First-principles data

| Formula | Space group | Functional | Remark | Result | experiment |
|---|---|---|---|---|---|
| LuP3O9 | Cc, no. 9 | r²SCAN+rVV10 | - | total magnetic moment per atom 0.00 μ_B/atom | - |
| HgZn2Se3 | Cc | HSE | - | calculated electronic band gap 1.39 eV | - |
| BaPdSi2 | Pmmn | r²SCAN | - | E_f -0.63 eV per atom | - |
| brownmillerite Ca2Al2O5 | - | a photodiode's simulation (drift-diffusion, with HSE06's gap and AMSET on r²SCAN's bands) | - | bandwidth (BW) as a photodiode 5.53 GHz; bandwidth-efficiency product (BEP) 5.53 GHz; J_sat 602.8 A/cm²; quantum efficiency under 193 nm illumination 100 % | - |
| YCoC2 | Amm2, no. 38 | r²SCAN, for the best-conducting or the mean polarisation | above a zero of ε1 at 0.44 eV that is too damped to count | energy of the lowest-lying plasmon mode for the most conducting or the mean polarization 15.72 eV | - |
| rock-salt ScSb | Fm-3m | r²SCAN+rVV10 | - | volume 25.1 Å3/atom | volume 25.14 Å³/atom (diffraction) |
| ScSe2 | C2/m, no. 12 | r²SCAN | - | phononic thermal conductivity κph parallel to the crystallographic a axis at 300 K from the BTE at the r2SCAN level 2.80 W/mK; b-axis κl at T = 300 K obtained by solving the BTE with the r²SCAN functional 7.65 W/mK; c-axis phonon thermal conductivity κph at T = 300 K (Boltzmann transport equation, r²SCAN meta-GGA) 6.70 W/mK; mean free path above which phonons carry half of the heat at 300 K (Boltzmann transport, r²SCAN) 29.7 nm; r2SCAN-BTE orientationally averaged lattice thermal conductivity at 300 K in the isotopically pure limit 5.86 W/mK; fractional four-phonon contribution to the inverse lifetime of heat-carrying phonons at 300 K from Boltzmann transport theory at the r2SCAN level 8.2 % | - |
| Tm2SnTe | I41/amd | r²SCAN+rVV10 | - | E_f -1.20 eV per atom | - |